With SevenNet-0 (machine-learned potential), we obtain for Ag2FBr [Amm2] (at 4 GPa) (remark: doubtful: it relaxed to a cell whose proportions differ from the given one's by over 8%) an average volume per atom of 17.8 A^3/atom. Calculations on YScTaNbO8 [P2] with r2SCAN yield an average volume per atom of 12.2 A^3/atom. Calculations on Al2Te3 [R3] with PBE yield an average volume per atom of 32.7 A^3/atom. In the lab, MoN (P63mc) shows a volume of 10.01 Å³/atom (diffraction). With PET-MAD-S 1.6 (machine-learned potential), we obtain for NiAs-type molybdenum mononitride an average volume per atom of 10.0 A^3/atom. With PBEsol, we obtain for HfZrN2 [Pmmn] (-1% biaxial strain in the (001) plane) an average volume per atom of 11.4 A^3/atom. Experiment gives BaCdSbF (P4/nmm) a volume of 25.53 Å³/atom (200 K, diffraction). With LDA, we obtain for BaCdSbF [P4/nmm] an average volume per atom of 24.0 A^3/atom. With PBEsol, we obtain for ordered Cd0.75Zn0.25Te [Cm] an average volume per atom of 32.6 A^3/atom. When unstrained TaN (P6/mmm) is measured, the volume is 11.28 Å³/atom (diffraction). With SevenNet-0+D3(BJ) (machine-learned potential), we obtain for TaN (tantalum(III) nitride) [I4_1md] (-2% biaxial strain in the (001) plane) an average volume per atom of 10.5 A^3/atom. Calculations on MgSn2ZnO4 [P4/nmm] with PBE+D3(BJ) yield an average volume per atom of 14.7 A^3/atom. As measured, unstrained ScAlO3 (Pnma) has a volume of 9.30 Å³/atom (293 K, diffraction). Calculations on ScAlO3 (scandium orthoaluminate) [R3c] (+3.6% uniaxial strain along [11-20]) with rigid-ion Morse (force field) yield an average volume per atom of 10.2 A^3/atom. Calculations on In2SbAl2As5 [R3m] with PBEsol yield an average volume per atom of 26.9 A^3/atom. Calculations on LaYAl2O6 [R32] (+2.4% uniaxial strain along [0001]) with MACE-MPA-0 (machine-learned potential) yield an average volume per atom of 11.0 A^3/atom.